[DFT-PBEsol] L21 Co₂MnGa: density of states within about 0.2 eV of the Fermi level = 0.543 states/eV per atom, mean Fermi velocity = 1.920 10⁵ m/s, spin polarisation near the Fermi level = 76.17 %, shear modulus (Hill average) = 96.00 GPa, Young's modulus (Hill average) = 251.3 GPa, elastic constant C11 = 278.1 GPa
[DFT-PBE] cubic Laves phase LaIr₂ (remark: doubtful): density of states within about 0.2 eV of the Fermi level = 0.502 states/eV per atom
[DFT-PBEsol] orthorhombic LiPb₂C₄ (space group Amm2): density of states within about 0.2 eV of the Fermi level = 0.330 states/eV per atom
[DFT-r2SCAN] trigonal Au₂Ag₂In (space group P3m1): density of states within about 0.2 eV of the Fermi level = 0.279 states/eV per atom
[DFT-PBE] orthorhombic Zr₃S₄ (space group Cmmm): density of states within about 0.2 eV of the Fermi level = 0.501 states/eV per atom
[DFT (LDA)] Fe2Pt2PdNi (space group Cm): density of states within about 0.2 eV of the Fermi level = 0.983 states/eV per atom, spin polarisation near the Fermi level = -40.70 %, largest spin moment on one atom = 2.782 μB
[DFT-PBE] rhombohedral TiBiFe₂O₆ (space group R3), uniaxial strain ε = -1.5% along [112̄0] (remark: doubtful: the cells may differ in a second way, such as a distortion that only some of them made, so their differences needn't come from the stated change): density of states within about 0.2 eV of the Fermi level = 0.586 states/eV per atom, spin polarisation near the Fermi level = -3.00 %, largest spin moment on one atom = 3.428 μB, energy relative to the unstrained cell = -1.688 meV/atom, uniaxial stress, positive in tension = -1.825 GPa
[PBEsol+D3] tetragonal PbHg₃SeTe₃ (space group P4/mmm), constrained to the CdHg₃SeTe₃ lattice (remark: doubtful): density of states within about 0.2 eV of the Fermi level = 0.413 states/eV per atom
[DFT-PBEsol] trigonal TiNbAlC (space group P3̄m1), biaxially strained by -0.75% in the (0001) plane: density of states within about 0.2 eV of the Fermi level = 0.297 states/eV per atom, energy relative to the unstrained cell = 2.011 meV/atom, mean in-plane stress, positive in tension = -2.731 GPa
[rVV10] monoclinic SnGeS₂Te₂ (space group Pm), at 4.5 gigapascals: density of states within about 0.2 eV of the Fermi level = 0.424 states/eV per atom
[DFT-PBEsol] trigonal TaVN₂ (space group P3m1): density of states within about 0.2 eV of the Fermi level = 0.414 states/eV per atom, mean Fermi velocity = 2.634 10⁵ m/s
[DFT (LDA)] orthorhombic VWGe₂Si₂ (space group Amm2): density of states within about 0.2 eV of the Fermi level = 0.350 states/eV per atom
[DFT (LDA)] tetragonal tungsten triselenide (space group P4/nmm): density of states within about 0.2 eV of the Fermi level = 0.338 states/eV per atom
[DFT-PBEsol] AgInSe2 (space group R3m): density of states within about 0.2 eV of the Fermi level = 0.177 states/eV per atom, mean Fermi velocity = 2.932 10⁵ m/s, energy relative to the I-42d structure = 65.16 meV/atom
[DFT-PBE] trigonal HfZrTiSe₆ (space group P3m1): density of states within about 0.2 eV of the Fermi level = 0.481 states/eV per atom
[DFT (LDA)] monoclinic SnSi₃Ge₄ (space group Cm), biaxially strained by +1.5% in the (100) plane: density of states within about 0.2 eV of the Fermi level = 0.035 states/eV per atom
[DFT-r2SCAN] AgTa2Sb3 (space group P-4m2): density of states within about 0.2 eV of the Fermi level = 0.489 states/eV per atom
[AM05] trigonal NbMoCN (space group P3m1), biaxially strained by +2.4% in the (0001) plane: density of states within about 0.2 eV of the Fermi level = 0.378 states/eV per atom, energy relative to the unstrained cell = 23.53 meV/atom, mean in-plane stress, positive in tension = 14.36 GPa
[DFT-PBE] orthorhombic HfTi₄N₅ (space group Immm), at 2 gigapascals: density of states within about 0.2 eV of the Fermi level = 0.413 states/eV per atom
[DFT-PBEsol] rock-salt CrN (space group Fm-3m) (remark: not the ground state): density of states within about 0.2 eV of the Fermi level = 1.176 states/eV per atom, mean Fermi velocity = 2.475 10⁵ m/s, spin polarisation near the Fermi level = 57.94 %, largest spin moment on one atom = 1.643 μB [experiment: ordered moment 2.4 μB (for Cr, in the orthorhombic phase below the Néel point, by neutron diffraction)]
[DFT-PBEsol] hexagonal HfAl (space group P6̄m2), +2% [11̄00] uniaxial strain, lateral dimensions fixed: density of states within about 0.2 eV of the Fermi level = 1.103 states/eV per atom, mean Fermi velocity = 3.732 10⁵ m/s, energy relative to the unstrained cell = 2.853 meV/atom, uniaxial stress, positive in tension = 2.577 GPa
[DFT-PBE] 1T-platinum(IV) selenide (space group P3̄m1): density of states within about 0.2 eV of the Fermi level = 0.245 states/eV per atom
[r²SCAN+rVV10] tetragonal SnCd₃Se₂Te₂ (space group P4mm), +3% biaxial strain in (001), no Poisson relaxation: density of states within about 0.2 eV of the Fermi level = 0.171 states/eV per atom
[DFT-PBE] TaWCN (space group R3m): density of states within about 0.2 eV of the Fermi level = 0.324 states/eV per atom, mean Fermi velocity = 6.540 10⁵ m/s